Q: What does r2SCAN give for Cu3Mn [Pm-3m]?
A: The largest atomic magnetic moment is 3.94 μ_B, the μ_0M_s is 0.00 T, the abs(P(E_F)) is 0.0 % and the min(E_non-FM) − E_FM is -57.6 meV per magnetic atom.

Q: What does r2SCAN give for ScDyS3 [Pnma]?
A: The E_f is -2.30 eV atom⁻¹.

Task: estimate the HSE06 result for InLuI4 [C2/m].
Answer: theoretical band gap E_g 2.05 eV

Q: What does r2SCAN give for Al2Ga2Pt3Pd [P21]?
A: The density ρ is 12.55 g/cm3, the energy relative to competing phases is 12 meV per atom, the cohesive energy per atom is 5.14 eV atom⁻¹ and the total DOS at the Fermi energy is 0.22 per eV per atom.

Task: estimate the HSE (33% exact exchange) defect energies in mass action result for 350 °C-annealed GaSb with an AlSb content of 40% and zinc doping of 10^20.35 cm⁻³ (growth conditions: 695 °C, anion share 0.75, 10^−4 bar hydrogen) (remark: in holes, at the solubility limit).
Answer: log10 of the maximum achievable doping in cm⁻³ 20.38

Q: What does PBE give for lanthanum aluminum germanide (LaAlGe) [I41md]?
A: The density ρ is 5.58 g/cm3, the energy relative to competing phases is -63 meV per atom, the cohesive energy per atom is 4.51 eV atom⁻¹ and the total DOS at the Fermi energy is 0.16 per eV per atom.

Q: What does PBE give for the (010) surface of IrAc [Cmcm]?
A: The workfunction is 2.36 eV.

Q: What does HSE (33% exact exchange) defect energies in mass action give for (Mg, Te) co-doped GaP–47% InP (10^18.8 cm⁻³ Mg, 10^18.65 cm⁻³ Te) annealed at 600 °C after growth at 1000 °C in 10^−4 bar of hydrogen at anion share 0.68?
A: The log10 of the p-type carrier density in 1/cm³ is 18.25, the log10 of the solubility limit in cm⁻³ is 18.92 and the supersaturation (μ − μ_sat) is -0.0905 eV.

Q: What does r2SCAN give for β-PrZnPO [R-3m]?
A: The density ρ is 5.79 g/cm3 and the energy relative to competing phases is -100 meV per atom.

Q: What does PBE give for the (10-10) surface of W3K2P3 [P-6m2] (same orientation, cut at a different position)?
A: The surface energy σ is 0.37 J/m².

Task: estimate the DD-RSH-CAM with spin-orbit coupling result for AlKSe2 [I-42d].
Answer: theoretical band gap E_g 4.57 eV

Task: estimate the r2SCAN result for WSe2:Nb (N_Nb = 10^19.8 cm⁻³, T_growth = 600 °C, anion share = 0.1).
Answer: log10 of the p-type carrier density in 1/cm³ 19.80, acceptor binding energy 0.0823 eV and supersaturation (μ − μ_sat) -0.353 eV

Task: estimate the r2SCAN+rVV10 result for SrZrO3 [Pnma].
Answer: average volume per atom 13.8 Å^3/atom
In the lab, it shows a volume of 13.79 Å³/atom (diffraction).

Task: estimate the r2SCAN+U, scaled to measurement result for zinc difluoride (ZnF2) [I-42d].
Answer: r2SCAN+U-derived photon energy of Mn(II) emission 2.14 eV

Q: What does HSE06 give for NaYTe2 [R-3m]?
A: The theoretical smallest direct gap is 2.98 eV.

Q: What does r2SCAN give for SnS:Na (N_Na = 10^18.85 cm⁻³, T_growth = 300 °C, anion share = 1)?
A: The log10 of the p-type carrier density in 1/cm³ is 19.47, the log10 of the solubility limit in cm⁻³ is 20.09 and the supersaturation (μ − μ_sat) is -0.251 eV.

Task: estimate the HSE06 result for Hf2PbBaO6 [R3].
Answer: theoretical band gap E_g 4.94 eV

Task: estimate the r2SCAN result for LaPt3Zn2 [P6/mmm].
Answer: density ρ 13.17 g/cm3, energy relative to competing phases -34 meV per atom, cohesive energy per atom 4.91 eV atom⁻¹ and total DOS at the Fermi energy 0.39 per eV per atom

Q: What does PBEsol give for the TiN/HfO2 (1.8 nm)/SiO2 (0.7 nm) stack with 1 Ti in the cap plane, 3 vacancies in the oxygen plane and 4 vacancies in the contact plane?
A: The work of separation per unit area is 10.1 J/m².

Task: estimate the the study of a defect (r2SCAN+rVV10, against HSE06's band edges, with one trapped carrier's self-interaction removed) result for S replacing Cl in γ-cesium lead trichloride.
Answer: classical capture barrier height in the configuration coordinate diagram 0.39 eV, formation energy of the defect with the Fermi level at mid-gap, under growth conditions that favour it 0.25 eV and hν_max of the emission band 1.19 eV

Task: estimate the r2SCAN result for Rh5Sr2B4 [Fmmm].
Answer: E_f -0.64 eV atom⁻¹

Task: estimate the r2SCAN result for rock-salt KBr [Fm-3m].
Answer: E_f -1.99 eV atom⁻¹
Experimentally, it has a formation enthalpy of -393.8 kJ/mol (B1, 298.15 K).

Task: estimate the r2SCAN+rVV10 result for 3R-tantalum carbosulfide.
Answer: average volume per atom 15.9 Å^3/atom

Q: What does r2SCAN give for Ga2Pd2Ac [I4/mmm]?
A: The E_f is -0.82 eV atom⁻¹.